| formula | space group | system | method | remark | bulk elastic modulus [GPa] | experiment |
|---|---|---|---|---|---|---|
| pyrite-type OsS2 | - | - | DFT (PBE) | - | 195 | - |
| monoclinic Y3AlO6 | Cm, monoclinic | - | MACE-MPA-0 (machine-learned potential) | - | 72 | - |
| monoclinic TiSiO4 | C2, monoclinic | - | MACE-MPA-0 (machine-learned potential) | - | 25 | - |
| hexagonal GdAu2 | P6/mmm, hexagonal | at 3 GPa | DFT (PBEsol) | - | 110 | - |
| Pd2NiAg2Cu7 | Pmm2 | - | MACE-MPA-0 (machine-learned potential) | - | 130 | - |
| trigonal Ga3PAs2 | P3m1, trigonal | - | DFT (PBEsol) | - | 74 | - |
| CSi5 | P3m1 | - | PET-OMat-S (machine-learned potential) | - | 99 | - |
| Sb | Pm-3m | - | DFT (PBE) | - | 54 | Sb (rhombohedral, R-3m): bulk modulus 38.2 GPa |
| magnesiocoulsonite (MgV2O4) | - | - | DFT (PBEsol) | not the ground state | 174 | - |
| HgInGaTe4 | Aem2 | - | PET-MAD-S 1.6+D3(BJ) (machine-learned potential) | - | 30 | - |
| hexagonal ordered NaMg0.5Hg0.5 | P63/mmc, hexagonal | - | DFT-LDA | - | 26 | - |
| hexagonal Ru7Ir3 | P-6m2, hexagonal | - | SevenNet-0 (machine-learned potential) | - | 298 | - |
| rock-salt CeS | - | - | MS2 | - | 95 | bulk modulus 82 GPa (static compression) |
| rhombohedral GaLuO3 | R3, rhombohedral | - | PET-MAD-S 1.6 (machine-learned potential) | - | 153 | - |
| orthorhombic Fe2CoNi | Amm2, orthorhombic | - | MACE-MPA-0 (machine-learned potential) | doubtful: it relaxed to a cell whose proportions differ from the given one's by over 8% | 150 | - |
| hexagonal ZnTe | P63mc, hexagonal | - | r2SCAN meta-GGA | - | 50 | ZnTe (zincblende, F-43m): bulk modulus 52 GPa (powder, high-pressure XRD) |